Simulation summary

Nd4N3S (Pm-3m, No. 221) by a learned potential, at 300 K with vibrations, on a structure that the potential relaxed and DFT didn't => MLIP atomic volume at 300 K with phonon contributions 18.49 Å³ per atom
YRhB4 (Cmmm) by a learned potential, at 300 K with vibrations, on a structure that the potential relaxed and DFT didn't => MLIP atomic volume at 300 K with phonon contributions 10.18 Å³ per atom
Zr5CuBi3 (P63/mcm, No. 193) by a learned potential, at 300 K with vibrations, on a structure that the potential relaxed and DFT didn't => MLIP atomic volume at 300 K with phonon contributions 21.51 Å³ per atom; vs experiment: volume = 22.81 Å³/atom (293 K, diffraction)
Cu5Te2Br (P212121, No. 19) by a learned potential, at 300 K with vibrations, on a structure that the potential relaxed and DFT didn't => MLIP atomic volume at 300 K with phonon contributions 19.28 Å³ per atom